DFT results

| Crystal | Space group | System | Method | Volume [Å³ per atom] | observed |
|---|---|---|---|---|---|
| tetragonal MgTe | P4₂/mnm, no. 136 | - | r²SCAN | 35.1 | MgTe (P63mc): volume 33.00 Å³/atom (diffraction) |
| orthorhombic Ti₃PtB₄ | Pmmm, no. 47 | - | SG4 | 10.1 | - |
| orthorhombic Mg₂Si | Pnma, no. 62 | -0.8% uniaxial strain parallel to [001] | PET-OMat-S (machine-learned potential) | 19.7 | unstrained Mg2Si (Fm-3m): volume 21.22 Å³/atom (diffraction) |
| tetragonal NbAg₃ | P4/nmm, no. 129 | -1% uniaxial strain parallel to [001] | r²SCAN | 17.3 | - |